First-principles data

We ran HSE06 on Sn2Ge3Si3 (Cm) and found that its theoretical energy gap is 0.80 eV.

As measured, FeSi (phase not stated) has a saturation moment per atom of 0.1 μB (5 K, disordered alloy, per Fe atom, magnetisation measurements). When iron monosilicide (P63/mmc) is calculated with LAK, the net magnetic moment μ is 1.10 Bohr magnetons per atom.

When GaAl7As8 (C2/m) is calculated with PBEsol, the cell volume per atom is 18.2 Å³/atom.

When tau-MnAl is calculated with PBE, the polycrystalline longitudinal sound velocity is 6.852 km/s, the shear sound speed (polycrystalline) is 4.013 km/s and the Debye temperature derived from elastic moduli is 560.3 K.

We ran PBE+D3(BJ) on PbCaF4 (P4/nmm) and found that its electron band mass is 0.65 m0.

We ran WC on Nb2HfPb3O9 (Cmmm) (-1% biaxial strain in the (100) plane) and found that its density of states within about 0.4 eV of the Fermi energy is 0.289 states/eV per atom, its strain energy is 2.109 meV atom⁻¹ and its average of the two in-plane principal stresses (tension taken as positive) is -2.449 GPa.

We ran PW91 on Mn2CaBaO6 (P4/mmm) (remark: not the ground state) and found that its largest local magnetic moment (spin contribution) is 2.614 Bohr magnetons.

When Al2In3As2Sb3 (Imm2) (-0.75% biaxial strain in the (001) plane) is calculated with MACE-MPA-0 (machine-learned potential), the cell volume per atom is 30.5 Å³/atom.

In the lab, TiZrBa2O6 (alloy, Pm-3m) at ambient pressure shows a band gap of 3.3 eV (diffuse reflectance). We ran r2SCAN on TiZrBa2O6 (P4/mmm) (at 8 GPa) and found that its theoretical energy gap is 2.36 eV.

When an atomically thin sheet of platinum diselenide (-2.4% uniaxial strain in its plane, at right angles to a shortest lattice vector) is calculated with PBEsol, the ⟨d_NN⟩ is 2.485 Å, the z_max − z_min of the atomic positions is 2.630 Å, the min. Pt–1NN distance is 2.485 Å, the maximum distance from Pt to its first-shell neighbors is 2.498 Å and the lateral strain ε_lat (in-plane) is 0.689 %.

When B2 AuMn is calculated with LDA (remark: doubtful: it includes the strain energy of another functional's geometry), the E_form is 0.27 eV per atom.

We ran PBEsol on AgW (Cmmm) and found that its E_form is 0.64 eV per atom.

We ran MACE-MPA-0 (machine-learned potential) on Co3RuSi8 (Cmmm) (-0.75% biaxial strain in the (001) plane) and found that its cell volume per atom is 13.4 Å³/atom.

When monoclinic zirconia (+3% biaxial strain in the (001) plane, other dimensions held) is calculated with PBE, the electron band mass is 1.82 m0.

Experiment gives WO3 (phase not stated) a band gap of 2.7 eV (indirect, approximate). When tungsten trioxide (P4/nmm) is calculated with HSE06@PBE, the theoretical energy gap is 2.21 eV.

When Ge3Si (P-3m1) (+0.8% uniaxial strain along [0001]) is calculated with Tersoff (force field) (remark: without LO-TO splitting), the maximum zone-center phonon frequency (no LO-TO splitting) is 427 cm⁻¹.